Computed values

Q: What does GW (G₀W₀@r2SCAN) give for tetradymite-type Bi2Te2Se (R-3m) (+5.4% shear strain between [11-20] and [1-100])?
A: The computed smallest direct gap is 0.543 eV.
Measurements on unstrained Bi2Te2Se (kawazulite, rhombohedral tetradymite-type, R-3m) find a band gap of 0.3 eV (single crystal, 295 K, infrared reflectance with Kramers-Kronig analysis).